mBJ gives a neutral O-site vacancy (next to 4 In) in In4SnO8 in #12 (26-site supercell) a computed widest gap near the Fermi level of 2.213 eV and a computed gap between filled and empty levels of 2.213 eV.
PBEsol0 predicts that a Br substitutional on O in CdI2-type nickel dioxide (16.7% Br doping) (remark: doubtful) has a computed widest gap near the Fermi level of 0.744 eV.
DFT (LDA) predicts that a neutral O self-interstitial in Dion–Jacobson CsBiNb2O7 (44-site supercell) has a computed widest gap near the Fermi level of 2.143 eV and a computed gap between filled and empty levels of 2.143 eV.
PBE0 gives LiSb3O4Cl2 in #38 a computed widest gap near the Fermi level of 3.514 eV and a computed gap between filled and empty levels of 3.514 eV.
DFT-HSE06 gives a Cd substitutional on vanadium in yttrium orthovanadate in #141 (1 out of 6) a computed widest gap near the Fermi level of 2.274 eV, a computed gap between filled and empty levels of 1.507 eV, a net spin moment of the cell of 3 μB and a largest spin moment on one atom of 0.615 μB. As measured, undoped YVO4 (I41/amd) has a band gap of 3.8 eV.
DFT-PBEsol predicts that Ag substituting for Mo (site 1 of 2) in beta-MgMoO4 in C2/m (1 in 4) (remark: doubtful) has a computed widest gap near the Fermi level of 1.084 eV. In the lab, MgMoO4 (C2/m) shows an optical gap of 4.97 eV (the energy at which the edge's Urbach tails converge, from 100 to 500 K, by optical absorption, on a single crystal).
HISS predicts that a B substitutional on Ge in clinopyroxene magnesium metagermanate in #15 (12.5% B doping) has a computed widest gap near the Fermi level of 3.814 eV, a computed gap between filled and empty levels of 3.814 eV, a net spin moment of the cell of 1 μB and a largest spin moment on one atom of 0.714 μB. In experiments on undoped MgGeO3 (Pbca), the optical gap is 5.68 eV (polycrystal, 295 K, diffuse reflectance).
DD-PBE0 predicts that N substituting for O (site 3 of 5) in ZnMoO4 in C2/m (1 in 16) has a computed widest gap near the Fermi level of 3.812 eV, a computed gap between filled and empty levels of 3.812 eV, a net spin moment of the cell of 1 μB and a largest spin moment on one atom of 0.702 μB. In the lab, undoped ZnMoO4 (wolframite, P2/c) shows a band gap of 3.22 eV.